Calculations on hexagonal diamond Si (P63/mmc) (+1% uniaxial strain along [0001], other dimensions held) with modified Tersoff (force field) (remark: without LO-TO splitting) yield a highest optical phonon frequency at Γ of 607 cm^-1. Experiment gives unstrained Si (4-layer polytype, P63/mmc) a highest zone-centre phonon of 516 cm⁻¹ (powder, Raman at room temperature). With r2SCAN, we obtain for Ga6P5As (Pmm2) (remark: without LO-TO splitting) a highest optical phonon frequency at Γ of 390 cm^-1. With PET-OMat-S (machine-learned potential), we obtain for Sn5SiC2 (R3m) (remark: without LO-TO splitting) a highest optical phonon frequency at Γ of 560 cm^-1. With PBEsol, we obtain for Pd4InGaAl4 (C2/m) (-3% uniaxial strain along [001]) (remark: without LO-TO splitting) a highest optical phonon frequency at Γ of 337 cm^-1. With HSE06, we obtain for FrSr2F5 (I4/mmm) (remark: without LO-TO splitting) a highest optical phonon frequency at Γ of 342 cm^-1. With PET-OMat-S (machine-learned potential), we obtain for Ga5AlP4Sb2 (Pmm2) (remark: without LO-TO splitting) a highest optical phonon frequency at Γ of 397 cm^-1. With PBEsol, we obtain for Pb2Sn2HgS5 (Cm) (-0.75% biaxial strain in the (010) plane) (remark: without LO-TO splitting) a highest optical phonon frequency at Γ of 316 cm^-1. With PET-OMat-S (machine-learned potential), we obtain for MgYSn2 (P4/mmm) (+2.25% shear strain between [001] and [110]) (remark: without LO-TO splitting) a highest optical phonon frequency at Γ of 204 cm^-1. With HSE06, we obtain for ZrAgGa2 (P4/mmm) (-1.5% biaxial strain in the (001) plane) (remark: without LO-TO splitting) a highest optical phonon frequency at Γ of 225 cm^-1. Calculations on AgCu2Ga (P-6m2) with PET-OMAD-S (machine-learned potential) (remark: without LO-TO splitting) yield a highest optical phonon frequency at Γ of 239 cm^-1. With PET-OMat-S (machine-learned potential), we obtain for AlPd3 (Pm-3m) (remark: without LO-TO splitting) a highest optical phonon frequency at Γ of 225 cm^-1. With r2SCAN, we obtain for Ta8Cu (I4/mmm) (remark: without LO-TO splitting) a highest optical phonon frequency at Γ of 169 cm^-1. Calculations on delta′-niobium nitride (+0.8% uniaxial strain along [0001]) with HSE12 (remark: without LO-TO splitting) yield a highest optical phonon frequency at Γ of 700 cm^-1. With HSE12s+SOC, we obtain for BiNbO4 (bismuth niobate) (P2/c) (on the lattice of InNbO4) (remark: without LO-TO splitting) a highest optical phonon frequency at Γ of 847 cm^-1. Experimentally, unstrained BiNbO4 (Pnna) has a highest zone-centre phonon of 894 cm⁻¹ (powder, Raman scattering at room temperature). With HSE06, we obtain for TiW2C2 (Immm) (remark: without LO-TO splitting) a highest optical phonon frequency at Γ of 730 cm^-1. Calculations on Na2AlH5 (P4/mmm) with SevenNet-0 (machine-learned potential) (remark: without LO-TO splitting) yield a highest optical phonon frequency at Γ of 1648 cm^-1. Calculations on LaYCu2Ga6 (Amm2) with MACE-MPA-0 (machine-learned potential) (remark: without LO-TO splitting) yield a highest optical phonon frequency at Γ of 246 cm^-1. With r2SCAN+D4, we obtain for Cd2Hg2ZnS5 (R3m) (remark: without LO-TO splitting) a highest optical phonon frequency at Γ of 328 cm^-1. With rVV10, we obtain for PdNb2Se6 (C2/m) (remark: without LO-TO splitting) a highest optical phonon frequency at Γ of 273 cm^-1. Calculations on Cs2SN2 (R-3m) with PBEsol (remark: without LO-TO splitting) yield a highest optical phonon frequency at Γ of 2201 cm^-1. With PBEsol, we obtain for Ba2AuP (R3m) (remark: without LO-TO splitting) a highest optical phonon frequency at Γ of 203 cm^-1. With r2SCAN, we obtain for AgSr2LaSe4 (P2/m) (on the lattice of NaSr2LaSe4) (remark: without LO-TO splitting) a highest optical phonon frequency at Γ of 170 cm^-1. Calculations on Hf3Au6Zn2Ga (Immm) with r2SCAN (remark: without LO-TO splitting) yield a highest optical phonon frequency at Γ of 151 cm^-1. With r2SCAN, we obtain for SrCdBiF (P4/nmm) (remark: without LO-TO splitting) a highest optical phonon frequency at Γ of 221 cm^-1.